Calculated properties

Q: What does r2SCAN+rVV10 give for NbPt (Pmma)?
A: The theoretical band-gap energy is 0.0 eV.
Experimentally, NbPt (phase not stated) has a band gap of 0 eV (a metal, no gap).

Q: What does OFR2 give for PbRh10Sn (C2/m)?
A: The theoretical band-gap energy is 0.0 eV.

Q: What does HSE06+D3 give for elemental nitrogen (C2221) (at 1 GPa)?
A: The theoretical band-gap energy is 9.2 eV.
In the lab, N2 (Pa-3) shows an optical gap of 8.5 eV (film, 6 K, VUV absorption).

Task: estimate the r2SCAN+SOC result for InGeGaTe3 (I4mm) (+2% biaxial strain in the (100) plane, other dimensions held).
Answer: theoretical band-gap energy 0.0 eV

Q: What does HSE06 give for BiIn2O6Sb (Pmn21) (+2% [001] uniaxial strain, lateral dimensions fixed)?
A: The theoretical band-gap energy is 3.1 eV.

Q: What does LDA give for CdHg6S7 (R3m)?
A: The theoretical band-gap energy is 0.0 eV.

Q: What does HSE06 give for InSScSe3Zn (P1)?
A: The theoretical band-gap energy is 3.0 eV.

Task: estimate the HSE06 result for CdPd10Zn (C2/m).
Answer: theoretical band-gap energy 0.0 eV

Task: estimate the RS-DDH result for Al3As5BGa (R3m) (-2.25% isotropic strain within the (0001) plane).
Answer: theoretical band-gap energy 0.9 eV

Q: What does PBEsol give for Ag4Ba3Se6Sr (Cm) (biaxially strained by -1.5% in the (100) plane, cell otherwise fixed)?
A: The theoretical band-gap energy is 1.0 eV.

Task: estimate the r2SCAN result for NiO6Sn2Zn (R3).
Answer: theoretical band-gap energy 1.7 eV

Task: estimate the optB88-vdW result for In2Al3PAs4 (I-4m2) (at 8 GPa).
Answer: theoretical band-gap energy 1.3 eV

Q: What does HSEsol give for N4Sc2SnZn (Pm)?
A: The theoretical band-gap energy is 1.9 eV.

Task: estimate the HSE06 result for MgS2Zn (Cm).
Answer: theoretical band-gap energy 3.9 eV

Task: estimate the r2SCAN result for MgCd4Te5 (I-4m2) (-2% biaxial strain in the (001) plane).
Answer: theoretical band-gap energy 1.5 eV

Task: estimate the WC result for Li (Im-3m) (+1.2% uniaxial strain along [001]).
Answer: theoretical band-gap energy 0.0 eV
When unstrained Li (bcc, Im-3m) is measured, the band gap is 0 eV (a metal, no gap).

Task: estimate the DSH result for P2PdRb2 (Cmcm) (remark: doubtful: the k-points may have missed a band edge, or a crossing of bands).
Answer: theoretical band-gap energy 2.2 eV

Q: What does HSEsol give for Cd2Mg2STe3 (Cm) (at 1 GPa)?
A: The theoretical band-gap energy is 2.1 eV.

Task: estimate the HSE06 result for NiPtY (Imma).
Answer: theoretical band-gap energy 0.0 eV

Task: estimate the r2SCAN result for AsBaIrO6 (P312).
Answer: theoretical band-gap energy 0.5 eV

Task: estimate the PBEsol result for AgCdCuGeTe4 (I-4).
Answer: theoretical band-gap energy 0.0 eV

Q: What does optPBE-vdW give for B2 CoHf (at the lattice parameters of CoIn)?
A: The theoretical band-gap energy is 0.0 eV.

Task: estimate the SCAN result for RuTaW4 (Cmm2).
Answer: theoretical band-gap energy 0.0 eV

Q: What does revPBE0+SOC give for HgSc4As4Se (R3m) (+3% uniaxial strain along [11-20], other dimensions held)?
A: The theoretical band-gap energy is 2.7 eV.